First-principles data

Q: What does rVV10 give for MnC₁₈N₅H₁₆O₄ (space group P1̄)?
A: The net magnetic moment μ is 0.09 μB/atom.

Q: What does AM05 give for Al₂LaSi₂ (space group P4/mmm)?
A: The ΔE_f is -0.45 eV/atom.

Q: What does vdW-DF-cx give for Co₃Ni₂ (space group P4/mmm) ((110) in-plane biaxial strain of +2.25%)?
A: The average DOS within approximately ±0.2 eV of the Fermi level is 1.130 states/eV per atom, the spin polarization near E_F is -73.08 % and the maximum spin magnetic moment on a single atom is 1.683 Bohr magnetons.

Q: What does optB88-vdW give for V₃Cr₂ (space group I4/mmm) (remark: doubtful: it includes the strain energy of another functional's geometry)?
A: The ΔE_f is -0.07 eV/atom.

Q: What does r2SCAN meta-GGA give for Mn6ZnSnN2 (space group P4/mmm) (+3% uniaxial strain along [100], other dimensions held)?
A: The average DOS within approximately ±0.2 eV of the Fermi level is 0.534 states/eV per atom, the spin polarization near E_F is -45.88 %, the maximum spin magnetic moment on a single atom is 3.612 Bohr magnetons, the strain energy per atom is 6.859 meV atom⁻¹ and the longitudinal stress in uniaxial tension (+) or compression (−) is 5.418 GPa.

Measurements on NiCr2S4 (C2/m) find an ordered moment of 1.57 μB (for Cr, 1.8 K, powder neutron diffraction).
Task: estimate the DFT (PBEsol) result for NiCr₂S₄ (space group C2/m).
Answer: average DOS within approximately ±0.2 eV of the Fermi level 0.511 states/eV per atom, spin polarization near E_F 45.08 % and maximum spin magnetic moment on a single atom 2.240 Bohr magnetons

Q: What does optB86b-vdW give for CoNi₅ (space group P4/mmm) ((001) in-plane biaxial strain of +1%)?
A: The calculated band gap is 0.00 eV.

Q: What does DFT (PBEsol) give for MnP-type molybdenum monoarsenide (uniaxial strain ε = +1.5% along [010])?
A: The volume per atom is 16.0 Å3/atom.

Q: What does DFT (PBEsol) give for MoRh2Pt (space group Pmm2) (+2.25% uniaxial strain along [010])?
A: The average DOS within approximately ±0.2 eV of the Fermi level is 1.070 states/eV per atom, the avg. Fermi velocity v_F is 3.599 10⁵ m/s, the strain energy per atom is 8.457 meV atom⁻¹ and the longitudinal stress in uniaxial tension (+) or compression (−) is 8.478 GPa.

As measured, C12H14Cl2N2O8 (P-1) has a volume of 10.17 Å³/atom (120 K, diffraction).
Task: estimate the PET-OMat-S+D3(BJ) (machine-learned potential) result for C₁₂H₁₄Cl₂N₂O₈ (space group P1̄).
Answer: volume per atom 10.0 Å3/atom

Task: estimate the PBEsol+DMFT result for Ca2MgRu2 (space group Immm).
Answer: calculated band gap 0.00 eV

Q: What does MACE-MPA-0 (machine-learned potential) give for ordered LaZn₁.₅Hg₂.₅ (space group C2)?
A: The volume per atom is 24.1 Å3/atom.